Simulation summary

rock-salt HoBi | DFT (LDA) (remark: not the ground state) | density of states within about 0.2 eV of the Fermi level 7.162 states/eV per atom | mean Fermi velocity 0.276 10⁵ m/s | spin polarisation near the Fermi level -97.86 % | largest spin moment on one atom 3.836 μB; vs experiment: ordered moment 10.3 μB (for Ho, give or take 0.6, at a low temperature, by neutron diffraction, on a single crystal)